Simulation summary

1. zincblende SiC, at 5 GPa: PBE direction-averaged optical dielectric constant 6.894, directionally averaged long-wavelength refractive index 2.626, signed birefringence (nε − nω) 0.000 [measured: SiC (3C, F-43m) at ambient pressure: refractive index 2.6916 (at 498 nm); SiC (F-43m) at ambient pressure: electronic permittivity 6.52; SiC (hexagonal (synthetic moissanite), P63mc) at ambient pressure: size of the birefringence 0.043 (single crystal, at 589 nm)]
2. HfSiC2 (P6_3mc), +0.8% biaxial strain in the (0001) plane: PBEsol (remark: doubtful) direction-averaged optical dielectric constant 12.70
3. fluorite-type MgF2 (Fm-3m): PBEsol direction-averaged optical dielectric constant 2.164, directionally averaged long-wavelength refractive index 1.471, signed birefringence (nε − nω) 0.000 [measured: MgF2 (P42/mnm): refractive index 1.39 (at 500 nm, wavelength approximate), size of the birefringence 0.012 (single crystal, at 589.3 nm); MgF2 (rutile, P42/mnm): electronic permittivity 1.9]
4. Ba2ZrSnO6 (Fm-3m), at 5 GPa: PBE direction-averaged optical dielectric constant 4.646, directionally averaged long-wavelength refractive index 2.155, signed birefringence (nε − nω) 0.000
5. ScGa3Al2N6 (P3m1): r2SCAN direction-averaged optical dielectric constant 5.200
6. BiTeCl (P63mc): LDA (remark: doubtful) direction-averaged optical dielectric constant 9.955, directionally averaged long-wavelength refractive index 3.155
7. hexagonal GaN: PBEsol direction-averaged optical dielectric constant 6.048, directionally averaged long-wavelength refractive index 2.459 [measured: electronic permittivity 5.35 (hexagonal, 298 K), refractive index 2.33 (hexagonal, at 1240 nm, at 1 eV)]
8. CaHfMoO6 (P312): PBEsol direction-averaged optical dielectric constant 4.790, directionally averaged long-wavelength refractive index 2.188, lowest optical phonon frequency at Γ (imaginary shown as negative) 14.66 cm^-1
9. CsCuS2 (Cmcm): PBEsol (remark: doubtful) direction-averaged optical dielectric constant 5.672, directionally averaged long-wavelength refractive index 2.382
10. low cristobalite (SiO2), +1.5% biaxial strain in the (001) plane, other dimensions held: LDA direction-averaged optical dielectric constant 2.233, directionally averaged long-wavelength refractive index 1.494, signed birefringence (nε − nω) -0.008 [measured: unstrained SiO2 (P41212): electronic permittivity 2.21 (in the basal plane); unstrained SiO2 (α-cristobalite, P41212): refractive index 1.484 (at 589.2 nm), size of the birefringence 0.003 (single crystal, average value for the natural mineral)]
11. layered hexagonal AlN (P63/mmc), +1.2% uniaxial strain along [0001]: PBE direction-averaged optical dielectric constant 4.683, directionally averaged long-wavelength refractive index 2.164, signed birefringence (nε − nω) 0.131 [measured: unstrained AlN (P63mc): electronic permittivity 4.6, refractive index 2.2]
12. MgZn3O4 (P3m1), +1.2% biaxial strain in the (0001) plane: PBEsol (remark: doubtful) direction-averaged optical dielectric constant 4.561, directionally averaged long-wavelength refractive index 2.136